Simulation summary

- IrCuGaAl (No. 67): optB88-vdW V/N 13.8 A^3/atom
- ordered LaMn2Al0.5Ga1.5C (No. 107): r2SCAN meta-GGA V/N 16.2 A^3/atom
- SrPbZn2O2S2 (P3m1): r²SCAN+rVV10 V/N 19.0 A^3/atom
- PdGa2 (Fm-3m): r²SCAN+SOC V/N 17.3 A^3/atom
- Mg4CoNiO6 (No. 12): MACE-MPA-0 (machine-learned potential) V/N 9.8 A^3/atom
- Ba2SrHf2O7 (No. 139): PET-MAD-S 1.6 (machine-learned potential) V/N 15.5 A^3/atom
- Sr6AgN (No. 12): r²SCAN+D3(BJ) V/N 39.2 A^3/atom
- MgTa2C (No. 194): r2SCAN meta-GGA V/N 15.6 A^3/atom
- Al2B3N5 (No. 119): PET-MAD-S 1.6 (machine-learned potential) V/N 7.5 A^3/atom
- L12 TiCo3 (No. 221), +1.2% (110) biaxial strain: DFT (PBEsol) V/N 11.3 A^3/atom [measured: unstrained TiCo3 (Pm-3m): volume 11.38 Å³/atom (diffraction)]
- Ti2SnC (R3m): PET-OMat-S (machine-learned potential) V/N 15.1 A^3/atom
- Mn2Ge (No. 194): OFR2 V/N 12.4 A^3/atom
- Pd4AgGaP (No. 123): DFT (PBEsol) V/N 14.8 A^3/atom
- TaPtCoAl (P4mm): r2SCAN meta-GGA V/N 13.8 A^3/atom
- ordered Ge1.5Si1.5C (No. 25): rSCAN V/N 15.9 A^3/atom
- Cu2ZrBi2 (No. 164): HSE12 V/N 23.9 A^3/atom
- Mg6CdO7 (I4/mmm): SevenNet-0 (machine-learned potential) V/N 10.4 A^3/atom
- marcasite FeTe2 (No. 58), pressurized to 4.5 GPa: MS2 V/N 19.8 A^3/atom [measured: FeTe2 (Pnnm) at ambient pressure: volume 21.44 Å³/atom (diffraction)]
- ZrVIr (No. 74): PET-OMat-S (machine-learned potential) V/N 16.6 A^3/atom
- Zr2N (P42/mnm): PET-OMAD-S (machine-learned potential) V/N 15.7 A^3/atom
- ScTaC2 (No. 166): r²SCAN+SOC V/N 11.7 A^3/atom
- HfPd6Zn (No. 123), +0.75% (001) biaxial strain: r2SCAN meta-GGA V/N 15.2 A^3/atom
- Y3GaSe2 (No. 71), +1% (001) biaxial strain: DFT (PBEsol) V/N 23.9 A^3/atom
- ordered MgS0.2Se0.8 (No. 160): r²SCAN-L V/N 25.1 A^3/atom